| formula | space group | functional | remark | result | measured |
|---|---|---|---|---|---|
| NaCoF3 | Pnma | PBE+U | - | lattice parameter a 5.669 angstrom; cell parameter along the b axis 7.851 angstrom; cell parameter along the c axis 5.483 angstrom | a = 5.607 Å (powder X-ray diffraction, on the paper's own axes) |
| ordered RuGe0.5Si0.5 | P4/mmm | WC | doubtful | average Fermi velocity 7.821 10⁵ m/s | - |